Simulation summary

crystal  symmetry  case  method  result  measured
alpha-germanium telluride  R3m, No. 160  -  PBEsol  GH 33.22 GPa; VRH Young's modulus 79.63 GPa; elastic modulus C11 106.0 GPa; elastic modulus C12 19.17 GPa; elastic modulus C13 25.79 GPa  shear modulus = 23.4 GPa (ultrasonic pulse-echo time of flight), Young's modulus = 50.9 GPa (resonant ultrasound spectroscopy at room temperature)
B2 cesium chloride  -  -  PBEsol  GH 10.94 GPa; VRH Young's modulus 27.46 GPa; elastic modulus C11 37.67 GPa; elastic modulus C12 9.16 GPa; elastic modulus C44 9.16 GPa  shear modulus = 10.1 GPa, Young's modulus = 25 GPa (cubic, polycrystal, 293 K), C11 = 36.4 GPa (single crystal, 293 K, ultrasonic), C12 = 9.2 GPa (cesium chloride), C44 = 8.04 GPa (CsCl type, single crystal, 298 K, adiabatic)
graphite (C)  P63/mmc  +1% biaxial strain in the (0001) plane  rev-vdW-DF2  GH 118.1 GPa; VRH Young's modulus 278.6 GPa; elastic modulus C11 987.1 GPa; elastic modulus C12 151.9 GPa; elastic modulus C13 -9.79 GPa; elastic modulus C33 40.63 GPa  unstrained C (graphite, P63/mmc): shear modulus = 9.7 GPa (polycrystal, 298 K, isotropic graphite, extrapolated to zero porosity), Young's modulus = 1000 GPa (single crystal, whisker, tensile along whisker axis), C11 = 1060 GPa (velocity of sound), C12 = 180 GPa (single crystal, 293 K), C13 = 15 GPa (velocity of sound), C33 = 36.5 GPa (velocity of sound)
L10 titanium aluminide  -  at 2 GPa  PET-OMAD-S (machine-learned potential)  GH 64.99 GPa; VRH Young's modulus 164.3 GPa; elastic modulus C11 182.0 GPa; elastic modulus C12 64.56 GPa; elastic modulus C13 94.04 GPa; elastic modulus C33 179.3 GPa  TiAl (L1_0, P4/mmm) at ambient pressure: Young's modulus = 173 GPa (298 K); TiAl (γ, P4/mmm) at ambient pressure: shear modulus = 75.7 GPa (298 K)
Sc2GaC2  I4/mmm  -  PET-OMAD-S (machine-learned potential)  GH 96.62 GPa; VRH Young's modulus 232.8 GPa; elastic modulus C11 253.9 GPa; elastic modulus C12 72.53 GPa; elastic modulus C13 47.81 GPa; elastic modulus C33 343.9 GPa  -
magnesium cyanamide (MgCN2)  R-3m, No. 166  -  PBEsol  GH 25.95 GPa; VRH Young's modulus 71.76 GPa; elastic modulus C11 147.0 GPa; elastic modulus C12 45.06 GPa; elastic modulus C13 60.15 GPa  -
magnesium germanium nitride (MgGeN2)  P3m1, No. 156  -0.75% biaxial strain in the (0001) plane  PBEsol  GH 71.93 GPa; VRH Young's modulus 185.1 GPa; elastic modulus C11 263.8 GPa; elastic modulus C12 104.2 GPa; elastic modulus C13 69.10 GPa  -
ordered TaAs0.25P0.75  C2, No. 5  -  PBEsol  GH 123.1 GPa; VRH Young's modulus 309.5 GPa; ω_max(Γ) of the simulation cell 416.6 cm^-1; enthalpy of mixing ΔH_mix from the I41md end members TaP and TaAs 11.83 meV/atom; Poisson's ratio (Hill) 0.257; polycrystalline longitudinal sound velocity 5.681 km s⁻¹  -
KScO2  R-3m, No. 166  -  PET-OMAD-S (machine-learned potential)  GH 63.92 GPa; VRH Young's modulus 158.6 GPa; elastic modulus C11 220.8 GPa; elastic modulus C12 62.23 GPa; elastic modulus C13 40.31 GPa; elastic modulus C33 194.7 GPa  -
rock-salt SrS  Fm-3m  -  PBE  GH 32.38 GPa; VRH Young's modulus 79.48 GPa; elastic modulus C11 108.2 GPa; elastic modulus C12 18.85 GPa; elastic modulus C44 26.05 GPa  -
TaRuRhAl  P4mm, No. 99  -  PET-OMat-S (machine-learned potential)  GH 71.72 GPa; VRH Young's modulus 193.2 GPa; elastic modulus C11 285.6 GPa; elastic modulus C12 148.7 GPa; elastic modulus C13 188.8 GPa; elastic modulus C33 266.3 GPa  -
GeSi2  P3m1, No. 156  -  PBEsol  GH 59.12 GPa; VRH Young's modulus 144.2 GPa; elastic modulus C11 172.7 GPa; elastic modulus C12 47.46 GPa; elastic modulus C13 37.34 GPa  -
ordered Sn0.25Si0.75  P3m1, No. 156  -1.6% biaxial strain in the (0001) plane  PBEsol  GH 39.88 GPa; VRH Young's modulus 102.9 GPa; elastic modulus C11 135.8 GPa; elastic modulus C12 64.24 GPa; elastic modulus C13 40.09 GPa; elastic modulus C33 174.8 GPa  -
V3CdN  Pm-3m, No. 221  -  PET-OMat-S (machine-learned potential)  GH 50.85 GPa; VRH Young's modulus 139.4 GPa; elastic modulus C11 268.1 GPa; elastic modulus C12 136.4 GPa; elastic modulus C44 42.75 GPa; Poisson's ratio (Hill) 0.371  -
TiNiGe half-Heusler  -  -  PET-OMAD-S (machine-learned potential)  GH 82.63 GPa; VRH Young's modulus 209.2 GPa; elastic modulus C11 249.9 GPa; elastic modulus C12 98.47 GPa; elastic modulus C44 87.61 GPa; Poisson's ratio (Hill) 0.266  -
rock-salt potassium iodide  -  -  PBEsol  GH 6.12 GPa; VRH Young's modulus 15.73 GPa; elastic modulus C11 29.62 GPa; elastic modulus C12 3.48 GPa; elastic modulus C44 3.48 GPa  shear modulus = 5.8 GPa (polycrystal, 298 K), Young's modulus = 14 GPa, C11 = 26.7 GPa (single crystal, 293 K, ultrasonic), C12 = 4.5 GPa (cubic, single crystal, 300 K), C44 = 3.68 GPa (NaCl structure, single crystal, 4.2 K, adiabatic)
cubic boron antimonide  -  -  PBEsol  GH 85.81 GPa; VRH Young's modulus 202.8 GPa; elastic modulus C11 192.7 GPa; elastic modulus C12 63.05 GPa; elastic modulus C44 103.5 GPa; ω_max(Γ) of the simulation cell 629.8 cm^-1  -
clausthalite (lead selenide)  -  at 2 GPa  PET-OMAD-S (machine-learned potential)  GH 23.04 GPa; VRH Young's modulus 60.87 GPa; elastic modulus C11 147.7 GPa; elastic modulus C12 11.11 GPa; elastic modulus C44 8.79 GPa; Poisson's ratio (Hill) 0.321  PbSe (Fm-3m) at ambient pressure: shear modulus = 26.2 GPa (isotropic average of measured elastic constants), Young's modulus = 64.8 GPa, C11 = 124 GPa (300 K), Poisson's ratio = 0.29 (300 K, from measured sound speeds, ultrasonic pulse-echo); PbSe (rock salt, Fm-3m) at ambient pressure: C12 = 19.3 GPa (298 K), C44 = 16.42 GPa (195.8 K)
bismuth-I  -  at 2 GPa  PBEsol  GH 19.36 GPa; VRH Young's modulus 51.56 GPa; elastic modulus C11 90.80 GPa; elastic modulus C12 37.27 GPa; elastic modulus C13 38.72 GPa; elastic modulus C33 58.87 GPa  Bi (R-3m) at ambient pressure: shear modulus = 12 GPa, C11 = 63.5 GPa (single crystal, 301 K, adiabatic), C12 = 24.9 GPa (single crystal, 295 K), C13 = 24.5 GPa (301 K), C33 = 37.9 GPa (290 K, ultrasonic pulse echo overlap); Bi (rhombohedral, R-3m) at ambient pressure: Young's modulus = 32 GPa
Sc2GaN3  I4/mmm, No. 139  -  PBEsol  GH 145.6 GPa; VRH Young's modulus 355.2 GPa; elastic modulus C11 421.4 GPa; elastic modulus C12 69.43 GPa; elastic modulus C13 137.3 GPa  -
NaCl-type strontium telluride  -  -  LDA  GH 23.77 GPa; VRH Young's modulus 59.39 GPa; elastic modulus C11 97.22 GPa; elastic modulus C12 10.55 GPa; elastic modulus C44 15.53 GPa  -
Be2AlRh3  P-3m1, No. 164  -  PET-OMAD-S (machine-learned potential)  GH 98.66 GPa; VRH Young's modulus 253.8 GPa; ω_max(Γ) of the simulation cell 399.1 cm^-1; enthalpy of mixing ΔH_mix from the Pm-3m end members BeRh and AlRh 6.480 meV/atom; Poisson's ratio (Hill) 0.286; polycrystalline longitudinal sound velocity 6.198 km s⁻¹  -
KLiSe  P4/nmm  -  PET-OMAD-S (machine-learned potential)  GH 15.37 GPa; VRH Young's modulus 38.18 GPa; elastic modulus C11 48.69 GPa; elastic modulus C12 11.35 GPa; elastic modulus C13 16.54 GPa; elastic modulus C33 36.36 GPa  -
Y3ScSb4  Pm-3m, No. 221  -  PBEsol  GH 37.70 GPa; VRH Young's modulus 95.03 GPa; ω_max(Γ) of the simulation cell 186.7 cm^-1; enthalpy of mixing ΔH_mix from the Fm-3m end members YSb and ScSb 24.63 meV/atom; Poisson's ratio (Hill) 0.260; polycrystalline longitudinal sound velocity 4.409 km s⁻¹  -